DFT results

* alpha-lithium oxide, (110) biaxial strain, ε = +2.4%: r2SCANh calculated smallest direct gap 6.676 eV
* Ba1 Cd1 Sr2 Te4 (space group Cmmm): PBEsol hole mass (harmonic mean over directions) 0.312 m_e, shear modulus (Hill average) 17.17 GPa, Young's modulus (Hill average) 44.77 GPa, Poisson's ratio (Hill average) 0.304, longitudinal speed of sound in a polycrystal 3.321 km/s
* ordered LiMg₀.₅Zn₀.₅Bi (space group P4̄m2): LDA (remark: without LO-TO splitting) highest zone-center phonon frequency 334 cm⁻¹
* Ca1 P1 S1 Y1 (space group R3m): rSCAN calculated band gap 0.90 eV
* In2 Lu1 Sc3 Zn2 (space group I4mm): rev-vdW-DF2 (remark: doubtful: it includes the strain energy of another functional's geometry) formation energy -0.43 eV per atom
* Ga1 In1 S2 Te1 (space group Cmc2₁): PET-OMAD-S+D3(BJ) (machine-learned potential) volume 23.6 Å³ per atom
* Ag1 In1 Zr6 (space group Pm3̄): TM density of states within about 0.4 eV of the Fermi level 0.995 states/eV per atom
* cubic boron arsenide (space group F4̄3m): r2SCAN+D4 volume 13.5 Å³ per atom [observed: volume = 13.63 Å³/atom (diffraction)]
* Al2 B3 N4 Sb1 (space group Imm2): PET-OMAD-S (machine-learned potential) (remark: without LO-TO splitting) highest zone-center phonon frequency 976 cm⁻¹
* half-Heusler ZrNiGe (space group F4̄3m): SG4 calculated smallest direct gap 0.971 eV
* cubic potassium tantalate, starting from the Pm-3m structure: DSH calculated smallest direct gap 4.914 eV [observed: smallest direct gap = 4.15 eV (295 K, spectroscopic ellipsometry)]
* Ba1 Pt5 (space group P6/mmm): HSE12s calculated band gap 0.00 eV
* ordered ZnSn₀.₅Si₀.₅As₂ (space group I4̄2m), pressurized to 1.5 GPa: r2SCAN (remark: without LO-TO splitting) highest zone-center phonon frequency 418 cm⁻¹
* Ir1 K1 S2 (space group R3̄m): r2SCAN+D3(BJ)-ATM formation energy -0.96 eV per atom
* K2Pb2S3 (space group C2/m): LDA formation energy -0.85 eV per atom
* TaPtTl (space group F-43m): PET-OMat-S (machine-learned potential) shear modulus (Hill average) 53.26 GPa, Young's modulus (Hill average) 142.4 GPa, elastic constant C11 204.4 GPa, elastic constant C12 116.5 GPa, elastic constant C44 60.59 GPa, Poisson's ratio (Hill average) 0.337
* ordered Rb₀.₅K₁.₅S (space group P4̄m2): PET-OMAD-S (machine-learned potential) (remark: without LO-TO splitting) highest zone-center phonon frequency 182 cm⁻¹
* C4 Nb2 Ta1 W1 (space group Pmm2): PET-OMat-S (machine-learned potential) volume 11.4 Å³ per atom
* wurtzite zinc sulfide (space group P6₃mc), +0.75% uniaxial strain parallel to [11̄00]: SCAN0 calculated band gap 4.41 eV [observed: unstrained ZnS (2H, P63mc): band gap = 3.91 eV (2 K, gap at Gamma)]
* Ag1 Cu1 Hg1 Se4 Sn1 (space group I4̄): PBEsol (remark: doubtful) lattice thermal conductivity across the c axis at 300 K 1.318 W/(m K)
* Hf1 Mo1 S8 Sn2 (space group C2/m): r2SCAN density of states within about 0.4 eV of the Fermi level 0.433 states/eV per atom
* Mo3 Ta4 (space group R3̄m), at the lattice parameters of V₄Mo₃: r2SCAN resistivity from phonons at 300 K (in the basal plane) 4.012 μΩ cm, resistivity from phonons at 300 K (along c) 4.132 μΩ cm, electron-phonon coupling constant λ 0.248, electrons' mean free path at 300 K 18.85 nm
* Ir5 Mo1 (space group Cmmm), pressurized to 16 GPa: HSE06 density of states within about 0.2 eV of the Fermi level 0.479 states/eV per atom
* Bi₂Se₃ (bismuth selenide) (space group P3̄m1): rev-vdW-DF2 formation energy -0.39 eV per atom [observed: Bi2Se3 (R-3m): formation enthalpy = -33.9 kcal/mol (298 K, vapour pressure)]
* Mo1 Nb2 Zr1 (space group P4/mmm): PBEsol resistivity times mean free path, ρλ (mean over directions) 6.691 10⁻¹⁶ Ω m², resistivity times mean free path, ρλ (in the basal plane) 5.946 10⁻¹⁶ Ω m², resistivity times mean free path, ρλ (along c) 8.933 10⁻¹⁶ Ω m², Poisson's ratio (Hill average) 0.357, longitudinal speed of sound in a polycrystal 5.164 km/s, transverse speed of sound in a polycrystal 2.436 km/s
* Ag1 Al1 Mg2 (space group P6₃/mmc): PBEsol lowest optical phonon at the zone centre (negative if imaginary) 50.74 cm⁻¹
* Cd1 Pb3 Te4 (space group C2/m): HSE06 lattice constant a 15.01 Å, lattice constant b 4.530 Å, lattice constant c 7.853 Å, density 7.855 g/cm³, mean distance to the nearest neighbour 3.137 Å, β of the conventional cell 99.74 °
* Ag2 Cu1 S4 Sn1 (space group Fmm2): HSE06 bulk modulus 61 GPa
* Ru1 Si1 V1 (space group I4mm): PBEsol resistivity at 300 K 24.4 μΩ cm
* Hf1 S2 Se2 Sn1 (space group Cm): rVV10 (remark: doubtful: it relaxed to a cell whose proportions differ from the given one's by over 8%) density of states within about 0.4 eV of the Fermi level 0.265 states/eV per atom, highest zone-centre vibration of the computed cell 303.6 cm⁻¹
* KRbAu2 (space group P4/mmm): HSE06 calculated band gap 0.00 eV
* Hf2Zr2CN3 (space group P4/mmm), on the lattice of Hf2Nb2CN3: PBEsol resistivity at 300 K 10.0 μΩ cm